DFT results

SnSeS [Imma, No. 74]; PBEsol; formation energy per atom: -0.4 eV atom⁻¹
Zn₂AsBr, Se_As center in a sheet, 1 of 9 replaced; PBE; cell parameter a: 4.169 Å; out-of-plane distance between the outermost atoms: 3.723 Å; mean distance between the dopant and its 4 nearest neighbours: 2.490 Å; relative change in area per atom: 0.412 %
NiMnP₂S₆ [C2, No. 5]; rev-vdW-DF2; net magnetic moment μ: 0.7 μ_B/atom
Sn₂CdPb₃TeSe₅ [Cmmm, No. 65]; PET-OMat-S (machine-learned potential); formation energy per atom: -0.5 eV atom⁻¹
NiCo₂Si₆ [Immm, No. 71]; PBE; cell parameter a: 3.792 Å; lattice parameter b: 5.382 Å; unit cell dimension c: 11.39 Å; crystallographic density Dx: 4.928 g/cm3; mean NN distance: 2.318 Å; shortest interatomic contact: 2.312 Å
rhombohedral bismuth(III) iodide; PBE+D3(BJ); computed bandgap: 2.3 eV [experimental value: band gap 1.73 eV (hexagonal, 298 K)]
KRb₂AsClF₅ [I4mm, No. 107]; r²SCAN; hole effective mass (harmonic mean over directions): 2.992 m0
tetragonal hafnium(II) hydride, neutral Nᵢ center, H-rich limit, 24-atom supercell; PET-OMat-S (machine-learned potential); defect formation energy: -0.8 eV
Si5C3Ge2 [I-4m2], N substituting for C (site 1 of 2), 16.7% N; PW91; near-Fermi-level density of states (DOS, window half-width ≈ 0.4 eV): 0.218 states/eV per atom
Ni3Fe [Pmmn], (100) surface, 8.0 Å film; PW91 (remark: doubtful: it includes the strain energy of another functional's geometry); surface energy per unit area: 1.9 J/m^2
Cs2O [R-3m]; PBEsol; computed bandgap: 0.5 eV [experimental value: band gap 2.0 eV (n-type)]
wurtzite CdSe [P63mc], (10-10) surface, 15.2 Å film; PBEsol; IP: 5.7 eV [experimental value: CdSe (wurtzite, P63mc): ionisation energy 6.5 eV]
(101̄0)-oriented C14 Laves phase Mg₂Ba surface, 17.0 Å slab; r²SCAN; surface energy per unit area: 0.5 J/m^2
AlN [F-43m], (110) surface, 7.7 Å film; PBE+D3(BJ); computed minimum direct band gap: 2.738 eV [experimental value: AlN (F-43m): smallest direct gap 5.93 eV (film, spectroscopic ellipsometry)]
Sn3GeS4, sheet; rSCAN (remark: doubtful: it relaxed to a cell whose proportions differ from the given one's by over 8%); electron affinity (EA): 3.3 eV
Ca3GeN [Pm-3m]; LDA; mean atomic volume: 21 Å³ per atom [experimental value: volume 21.53 Å³/atom (diffraction)]
Al₂BAs₃ [P3m1, No. 156], Si_As center (next to 1 B), 1 of 12 replaced; LDA; computed energy separation between the highest filled and lowest empty states: 0.000 eV
Be₄TeO₇ [F4̄3m, No. 216]; PBEsol; cell parameter a: 7.605 Å [experimental value: a = 7.577 Å (cubic, neutron powder diffraction)]
(100)-oriented Ni₃Pt surface [C2/m, No. 12], 4.2 Å slab; PBEsol; electron work function: 5.3 eV
CdTe (cadmium(II) telluride), (110) surface slab, thickness ≈ 9 Å, S substituted for the outermost Te; HSE06@PBE; computed minimum direct band gap: 1.692 eV
Mg₅Ge [R32, No. 155], In_Mg center (next to 3 Ge and 9 Mg), 1 of 20 replaced; RPBE (remark: doubtful); near-Fermi-level density of states (DOS, window half-width ≈ 0.4 eV): 0.441 states/eV per atom
BeF₂ (beryllium difluoride) [P6₂22, No. 180], Au_Be center, 1 of 9 replaced; PBE (remark: doubtful: it includes the strain energy of another functional's geometry); substitution energy E_sub: 8.1 eV
Ir₂Ca₂S₅O [Amm2, No. 38]; SevenNet-l3i5 (machine-learned potential); bulk modulus B0: 68 GPa
Na₃VO₄ (trisodium orthovanadate) [I4̄2m, No. 121], (100) surface, 5.0 Å slab; LDA (remark: doubtful: it includes the strain energy of another functional's geometry); surface energy per unit area: 0.8 J/m^2